Simulation summary

LDA run on Os3CoV4 [Im-3m] finished: atomic volume = 13 Å³ per atom
PET-MAD-S 1.6 (machine-learned potential) run on CuPt3Sc3Ge2 [P-62m] finished: atomic volume = 17 Å³ per atom
PBEsol run on Ga2GeO5 [Cmcm] finished: atomic volume = 11 Å³ per atom
PBEsol run on Au3Zr2Mg [P4/mmm] finished: atomic volume = 18 Å³ per atom
r²SCAN run on ordered Hf0.75Ti0.25TaCr [P2/m] finished: atomic volume = 17 Å³ per atom
PBEsol run on CuMgCa [P-62m] finished: atomic volume = 22 Å³ per atom
PBEsol run on sphalerite-type cadmium(II) selenide finished: atomic volume = 28 Å³ per atom [lab value: CdSe (P63mc): volume 28.05 Å³/atom (diffraction)]
PBEsol run on ordered InP0.5Sb0.5 [Ima2] finished: atomic volume = 30 Å³ per atom
MACE-MPA-0 (machine-learned potential) run on IrUSi3 [I4mm] finished: atomic volume = 17 Å³ per atom
r²SCAN run on Au4Pd2Sr [I4/mmm] finished: atomic volume = 19 Å³ per atom
SevenNet-0 (machine-learned potential) run on ordered Cd0.8Hg0.2O [I4/m] finished: atomic volume = 14 Å³ per atom
HSE06 run on Au2CsP [Cmcm] finished: atomic volume = 32 Å³ per atom